With SevenNet-l3i5+D3(BJ) (machine-learned potential), we obtain for C at the N position (CN) (site 2 of 2) in β-silicon nitride (1 in 16) a substitutional energy of 3.89 eV. With HSE06@PBE, we obtain for the (11-20) surface of KYS2 (space group R-3m) (6.1 Å film) a conduction band minimum below the vacuum level of 1.91 eV. Calculations on CaFe2PAs (space group I4mm) with SevenNet-l3i5 (machine-learned potential) yield a V/N of 15.8 A^3/atom. Calculations on the (110) surface of Au2PbP2 (space group Cmcm) (6.4 Å film) with PBE yield a N(E) within ~0.2 eV of EF of 0.376 states/eV per atom. Calculations on a freestanding sheet of ordered InSe0.5S0.5 (space group R3m) (4 layers) with PBE+D3 (remark: doubtful) yield an ionization energy of 5.27 eV. With r2SCAN, we obtain for neutral O in an interstitial position (O_i) in TaC (tantalum carbide) (space group I4/mmm) (under -1.6% of biaxial strain in the (001) plane, 32-atom cell, C-rich) (remark: doubtful: it includes the strain energy of another functional's geometry) a formation energy of 2.42 eV. With PW91, we obtain for the (111) surface of Mg3P2 (space group Pn-3m) (13.8 Å film) a conduction band minimum below the vacuum level of 2.86 eV. Calculations on the (001) face of SnS2 (tin disulfide) (space group Fd-3m) (5.2 Å film) with PBE (remark: doubtful: it includes the strain energy of another functional's geometry) yield a surface energy γ of 0.35 J/m². With PBE+D3(BJ), we obtain for a freestanding sheet of BiTeI (bismuth telluroiodide) (space group P63mc) (1 layer) (remark: doubtful) an ionization energy of 5.52 eV. With AM05, we obtain for HfZr3N4 (space group P-3m1) a N(E) within ~0.4 eV of EF of 0.257 states/eV per atom. Calculations on a neutral Te vacancy defect (VTe) (next to 1 Hg and 3 Mg) in ordered Mg0.5Hg0.5Te (space group R3m) (28-atom cell, from the pure elements) with PBEsol yield a formation energy of 2.13 eV. Calculations on N substituting for C in Si5C (space group P3m1) (1 in 4) with PET-OMAD-S (machine-learned potential) yield a substitutional energy of -0.90 eV. Calculations on a freestanding sheet of As2Se3 (arsenic triselenide) with PBEsol yield a conduction band minimum below the vacuum level of 3.43 eV. With PBEsol+D3(BJ), we obtain for a neutral Se vacancy defect (VSe) (site 3 of 3) in MgZn5S3Se3 (space group P3m1) (36-atom cell, from the pure elements) (remark: doubtful: it includes the strain energy of another functional's geometry) a formation energy of 3.81 eV. With r2SCAN+rVV10, we obtain for Fe3Co2Ni (space group Cmmm) a magnetic moment of 2.23 μB per atom. With PBE, we obtain for I at the S position (IS) in a sheet of HfS2 (hafnium disulfide) (1 in 24) (remark: doubtful) a work function of 5.04 eV. With SevenNet-l3i5 (machine-learned potential), we obtain for wolframite nickel tungstate a V/N of 11.2 A^3/atom. Measurements on it find a volume of 10.65 Å³/atom (diffraction). With PBE, we obtain for the (100) surface of PdNi (space group C2/m) (17.4 Å film) a surface energy γ of 1.53 J/m². Calculations on SrCuSb (space group P63/mmc) with PBEsol yield a N(E) within ~0.4 eV of EF of 0.136 states/eV per atom. Calculations on the (11-20) face of AlCu (space group P-6m2) (8.3 Å film) with PBE yield a work function of 4.11 eV. Calculations on a neutral O vacancy (site 1 of 5) in MgZn4O5 (space group Cm) (30-atom cell, from the pure elements) with r2SCAN yield a formation energy of 4.17 eV. Calculations on the (11-20) face of ordered Cd0.5Zn0.5S (space group R3m) (4.0 Å film) with HSE03 yield a conduction band minimum below the vacuum level of 3.42 eV. Calculations on KScHfSnO6 (space group Pm) with PW91 (remark: doubtful) yield a mh* (harmonic average over directions) of 3.628 mₑ. Calculations on In at the Li position (InLi) in LiSr4Mg (space group I422) (1 in 4) with PW91 yield a N(E) within ~0.4 eV of EF of 1.128 states/eV per atom.